Task: estimate the DFT (PBEsol) result for ordered W<sub>0.5</sub>Mo<sub>0.5</sub>C [#38].
Answer: N(E) within ~0.2 eV of E<sub>F</sub> 0.188 states/eV per atom

Task: estimate the DFT-LDA result for 2H-WSe<sub>2</sub> [#194].
Answer: volume 19.5 A^3/atom
When WSe2 (P63/mmc) is measured, the volume is 20.26 Å³/atom (diffraction).